First-principles data

| formula | symmetry | case | expt. | functional | result |
|---|---|---|---|---|---|
| VHfS₄ | - | 2D sheet | - | DFT-PBEsol | density of states within about 0.2 eV of the Fermi level 0.470 states/eV per atom; spin polarisation near the Fermi level 80.80 %; largest spin moment on one atom 0.964 μB |
| MnCaSi | P4/nmm | - | - | DFT-PBE | net magnetic moment 0.61 μB/atom |
| TaGa2 | P6/mmm | - | - | DFT-PBE | volume 16.4 Å³/atom |
| rock-salt CsCl | Fm-3m | - | refractive index = 1.534 (at 589 nm, 6-coordinate polymorph); CsCl (Pm-3m): electronic permittivity = 2.62 (optical frequencies) | r²SCAN+D4 | mean electronic relative permittivity 2.336; long-wavelength refractive index (mean over directions) 1.528; birefringence (extraordinary less ordinary index) 0.000 |
| Zr₂SrBaO₆ | Imm2 | under an applied pressure of 4 GPa | - | DFT-PBEsol | mean electron effective mass 0.64 m_e |
| ReSnSe₄ | P3m1 | under an applied pressure of 4 GPa | - | DFT (LDA) | density of states within about 0.2 eV of the Fermi level 0.590 states/eV per atom; spin polarisation near the Fermi level 39.70 %; largest spin moment on one atom 0.658 μB |
| gray antimony (Sb) | - | under uniaxial strain of -0.75% in the [11̄00] direction | unstrained Sb (R-3m): volume = 30.21 Å³/atom (299 K, diffraction) | SevenNet-l3i5 (machine-learned potential) | volume 32.0 Å³/atom |
| tungsten disulfide | P6₃/mmc | under biaxial strain of -1.2% in the (0001) plane | unstrained WS2 (P63/mmc): volume = 17.68 Å³/atom (diffraction) | DFT (LDA) | volume 16.8 Å³/atom |
| InAgCs₂Br₃Cl₃ | Cmmm | - | - | DFT-r2SCAN | formation energy -1.53 eV/atom |
| nickel | - | - | saturation moment per atom = 0.61 μB (fcc, 0 K) | DFT-r2SCAN | net magnetic moment 0.70 μB/atom |
| Ni₄Pt₃Fe₅ | Pm | +2.4% biaxial (001) strain at constant perpendicular cell length | - | DFT-PBEsol | net magnetic moment 1.48 μB/atom |
| Co₂PdB | Pnma | - | - | MACE-MPA-0 (machine-learned potential) | lowest optical phonon at the zone centre (negative if imaginary) 61.34 cm⁻¹ |
| SrBaAs₄O₁₂ | P2/m | - | - | MACE-MPA-0+D3(BJ) (machine-learned potential) | shear modulus (Hill average) 54.81 GPa; Young's modulus (Hill average) 141.3 GPa; Poisson's ratio (Hill average) 0.289; longitudinal speed of sound in a polycrystal 6.091 km/s; transverse speed of sound in a polycrystal 3.317 km/s; elastic Debye temperature 465.3 K |
| Pd₃LaSe₄ | Pm3̄n | under biaxial strain of -0.75% in the (110) plane | - | DFT-PBE | calculated band gap 0.00 eV |
| ZnMgO₂ | P3m1 | ε = +3.6% along [0001], all other strain components zero | Mg0.5Zn0.5O (alloy): band gap = 4.5 eV (film) | HSE06@PBE | calculated band gap 3.29 eV |
| Au₄C₂Ge | R3m | - | - | DFT (LDA) | volume 15.2 Å³/atom |